Calculated properties

* ZrSnS3 [Pnma]: RPBE (remark: it relaxed far from the starting structure; the highest of several in any direction) ω_LO(Γ) 315 cm^-1
* CsCl-type LaAg [Pm-3m]: HSE06 isotropic modulus of rigidity 21.0 GPa, polycrystalline Young's modulus E 55.6 GPa, Poisson's ratio of a randomly oriented polycrystal 0.322, elastic tensor component C11 74.5 GPa, elastic tensor component C12 40.9 GPa, elastic tensor component C13 40.9 GPa [expt.: C11 = 60.3 GPa (270 K, elastic constant measurement), C12 = 43.2 GPa (270 K, elastic constant measurement)]
* Nb2AlC MAX phase [P63/mmc]: r2SCAN0 mean atomic volume 14.3 Å³/atom
* claudetite (arsenic trioxide): PBE0 E_f -1.21 eV per atom [expt.: formation enthalpy = -313 kcal/mol for As4O6 (monoclinic, 298 K)]
* rock-salt chromium nitride: PBE+D3 (remark: in the listed cell's axes, as a mean over any domains of the calculated Pmmn structure) elastic tensor component C11 584 GPa, elastic tensor component C12 106 GPa, elastic tensor component C13 106 GPa, elastic tensor component C33 584 GPa, elastic tensor component C44 123 GPa, elastic tensor component C66 123 GPa [expt.: CrN (Fm-3m): C11 = 540 GPa (film, X-ray diffraction strain analysis of a polycrystalline coating)]
* ZnEr₂BaO₅ [Pnma, no. 62]: BLYP lattice constant a 12.467 Å, b 5.773 Å, length of lattice vector c 7.184 Å [expt.: a = 12.262, b = 5.681, c = 7.032 Å (diffraction, on the paper's own axes)]
* rock-salt calcium telluride: BLYP isotropic modulus of rigidity 22.4 GPa, polycrystalline Young's modulus E 55.1 GPa, Poisson's ratio of a randomly oriented polycrystal 0.229, elastic tensor component C11 70.7 GPa, elastic tensor component C12 15.5 GPa, elastic tensor component C13 15.5 GPa
* iron(II) bromide [P3̄m1, no. 164]: BEEF-vdW lattice constant a 3.795 Å, length of lattice vector c 6.580 Å [expt.: a = 3.74, c = 6.17 Å (CdI2 type)]
* thulium phosphate [I4₁/amd, no. 141]: BLYP E_f -3.08 eV per atom [expt.: formation enthalpy = -1965 kJ/mol (powder, 298.15 K, oxide-melt solution calorimetry)]
* CaC2-type barium carbide: r2SCAN cohesive energy 5.84 eV per atom
* potassium chloride, at the r2SCAN+rVV10 geometry: G₀W₀@r2SCAN calculated E_gap 8.60 eV [expt.: band gap = 8.7 eV (single crystal, direct)]
* CuCsS₆ [P1̄, no. 2]: revTPSS (remark: it relaxed far from the starting structure) calculated E_gap 1.40 eV [expt.: band gap = 2.2 eV]
* lithium fluoride: revPBE+D3 longitudinal sound speed c_l 7.39 km s⁻¹, shear sound velocity 4.56 km s⁻¹, Debye temperature 747 K [expt.: longitudinal speed of sound = 7.323 km/s (isotropic speed), transverse speed of sound = 4.29 km/s (298 K), Debye temperature = 737 K (calorimetric, extrapolated to 0 K)]
* gold: RPBE mean atomic volume 18.5 Å³/atom [expt.: volume = 16.96 Å³/atom (diffraction)]
* ceria (CeO₂): PBEsol calculated direct band gap 2.05 eV [expt.: smallest direct gap = 3.37 eV (fluorite, powder, diffuse reflectance)]
* europium hexaboride [Pm3̄m, no. 221]: HSE06 E_f -0.49 eV per atom